{"formula": "PbS", "sg": "Cmcm, #63", "observed": "PbS (Fm-3m): band gap 0.41 eV (direct)", "xc": "HSEsol", "computed energy gap [eV]": 1.55}
{"formula": "CoNiGeSi", "sg": "Pmn21", "xc": "SevenNet-0 (machine-learned potential)", "shear modulus (VRH average) [GPa]": 39.30, "Young's modulus (Voigt–Reuss–Hill average) [GPa]": 109.2, "polycrystalline Poisson's ratio ν (Hill average)": 0.389, "longitudinal sound velocity vl (polycrystalline) [km/s]": 5.488, "speed of sound (shear waves, polycrystal) [km/s]": 2.339, "Debye temperature ΘD from the average sound velocity [K]": 338.1}
{"formula": "CoTi2", "sg": "Fm-3m", "xc": "PBE", "electronic density of states near the Fermi level (within about 0.2 eV) [states/eV per atom]": 1.004}
{"formula": "ordered Ge0.25Si0.75", "sg": "P3m1, #156", "case": "at 1 gigapascals", "observed": "Ge0.25Si0.75 (diamond-type random alloy, Fd-3m): highest zone-centre phonon 502 cm⁻¹ (film, 300 K, Raman scattering)", "xc": "SevenNet-l3i5 (machine-learned potential)", "remark": "without LO-TO splitting", "highest optical phonon frequency at Γ [1/cm]": 427}
{"formula": "TiCu", "sg": "P63/mmc, #194", "xc": "LDA", "net magnetization [μB per atom]": 0.26}
{"formula": "Na2TaSbO6", "sg": "Fm-3m, #225", "case": "at 12 gigapascals", "xc": "PET-MAD-S 1.6+D3(BJ) (machine-learned potential)", "lowest zone-centre optic mode frequency (negative when imaginary) [1/cm]": -200.7}
{"formula": "beta-Si3N4", "case": "P63/m symmetry prior to optimization", "observed": "formation enthalpy -828 kJ/mol, or -1.226 eV/atom (powder, 298.15 K, fluorine combustion calorimetry)", "xc": "PBE+D3(BJ)", "remark": "doubtful: it includes the strain energy of another functional's geometry", "formation enthalpy [eV/atom]": -1.32}
{"formula": "RuCoNiGe6", "sg": "P3m1", "xc": "SevenNet-l3i5 (machine-learned potential)", "bulk modulus B [GPa]": 120}
{"formula": "wurtzite Si0.5Ge0.5", "case": "-2.4% equibiaxial strain in (11-20)", "observed": "Si0.5Ge0.5 (alloy, amorphous): optical gap 1.45 eV (film, hydrogenated a-Si,Ge:H, about 50 at.% Ge, glow discharge, Tauc plot)", "xc": "PBE0", "remark": "doubtful: the step to a band edge, which was taken from another method's bands, may not hold here", "computed energy gap [eV]": 1.06}
{"formula": "ordered In0.5GaAl0.5O3", "sg": "R3, #146", "xc": "LDA", "effective mass of electrons [mₑ]": 0.26}
{"formula": "HfGe2Si3N8", "sg": "Pm, #6", "xc": "MACE-MPA-0 (machine-learned potential)", "formation enthalpy [eV/atom]": -0.77}
{"formula": "TiV2NbSe8", "sg": "Cmm2", "xc": "BLYP", "net magnetization [μB per atom]": 0.22}
{"formula": "Y3ScGa2N6", "sg": "Pmmm, #47", "case": "at the lattice parameters of Y3ScIn2N6", "xc": "r2SCAN", "mean NN distance [Å]": 2.373, "average Ga-site bond length (6 nearest neighbors) [Å]": 2.386}
{"formula": "AsTaO4", "sg": "Cmmm", "case": "at 1.5 GPa", "xc": "PBEsol", "effective mass of electrons [mₑ]": 0.30}
{"formula": "TaMoS4", "sg": "P-6m2", "xc": "PBE+D3(BJ)", "volume per atom [Å^3/atom]": 18.1}
{"formula": "ordered Ga0.75Al0.25As", "sg": "R3m, #160", "case": "+4.5% [1-100] uniaxial strain", "xc": "PBEsol", "mean lateral strain ε_lat [%]": -0.984}
{"formula": "BeAl2O4", "sg": "Pnma, #62", "observed": "a = 9.396, b = 5.471, c = 4.424 Å (298 K, diffraction, on the paper's own axes), density 3.72 g/cm³ (chrysoberyl, yellow gem)", "xc": "PBE", "lattice constant a [Å]": 9.500, "lattice parameter b [Å]": 5.529, "lattice parameter c [Å]": 4.464, "density [g/cm3]": 3.597, "mean NN distance [Å]": 1.704, "distance from oxygen to the closest atom in its first coordination shell [Å]": 1.578}
{"formula": "LiBiBr4", "sg": "R-3m", "xc": "PET-MAD-S 1.6+D3(BJ) (machine-learned potential)", "shear modulus (VRH average) [GPa]": 8.17, "Young's modulus (Voigt–Reuss–Hill average) [GPa]": 22.55, "stiffness matrix element C11 [GPa]": 41.07, "stiffness matrix element C12 [GPa]": 20.00, "stiffness matrix element C13 [GPa]": 28.51, "stiffness matrix element C33 [GPa]": 52.86}
{"formula": "ordered Ge0.5Si2.5N4", "sg": "Pm, #6", "xc": "GFN1-xTB (tight binding)", "effective mass of electrons [mₑ]": 0.89}
{"formula": "BaZr2O5", "sg": "C2/m, #12", "xc": "PBEsol", "density [g/cm3]": 5.502, "mean NN distance [Å]": 2.097, "lattice constant a [Å]": 18.31, "lattice parameter b [Å]": 4.117, "lattice parameter c [Å]": 9.831, "lattice angle β of the conventional cell [degrees]": 102.3}
{"formula": "Re2OsB2", "sg": "P4/mbm, #127", "xc": "r2SCAN", "volume per atom [Å^3/atom]": 11.0}
{"formula": "trigonal Li2ZrF6", "xc": "PBEsol", "remark": "doubtful", "hole effective mass (harmonic mean over directions) [mₑ]": 2.186}
{"formula": "HfSiCSn", "sg": "Pmm2, #25", "xc": "PET-OMAD-S (machine-learned potential)", "remark": "without LO-TO splitting", "highest optical phonon frequency at Γ [1/cm]": 798}
{"formula": "LiNiGaCl6", "sg": "P-31c, #163", "xc": "MACE-MPA-0 (machine-learned potential)", "remark": "not the ground state", "lowest zone-centre optic mode frequency (negative when imaginary) [1/cm]": 71.02}
{"formula": "ZrPt2NiSi4", "sg": "Pm, #6", "case": "-1.2% [001] uniaxial strain", "xc": "r2SCAN", "computed energy gap [eV]": 0.00}
{"formula": "GaAl2P3", "sg": "Imm2, #44", "xc": "r2SCAN", "remark": "doubtful", "effective mass of electrons [mₑ]": 0.34}
{"formula": "CdZnSnO4", "sg": "Imma, #74", "xc": "SevenNet-0 (machine-learned potential)", "bulk modulus B [GPa]": 124}
{"formula": "BiScO3", "sg": "R3c, #161", "case": "at the lattice parameters of BiFeO3", "xc": "PBE", "mean NN distance [Å]": 2.094, "average Sc-site bond length (6 nearest neighbors) [Å]": 2.080}
{"formula": "ordered Mo0.5W0.5N", "sg": "P-6m2, #187", "case": "ordering with P-6m2 symmetry, 6% of pairs unlike", "xc": "PW91", "electronic density of states near the Fermi level (within about 0.4 eV) [states/eV per atom]": 0.460}
{"formula": "ordered Ga2.5Al0.5N2P", "sg": "Cm, #8", "case": "+2% biaxial strain parallel to (001), zero out-of-plane strain", "xc": "PBE", "energy relative to the unstrained structure [meV per atom]": 9.656, "mean in-plane normal stress in the tension-positive convention [GPa]": 5.297}
{"formula": "PbSi7C8", "sg": "P3m1, #156", "xc": "GFN1-xTB (tight binding)", "effective mass of electrons [mₑ]": 0.57}
{"formula": "PbSiCSn", "sg": "Cm, #8", "xc": "r2SCAN", "computed energy gap [eV]": 0.00}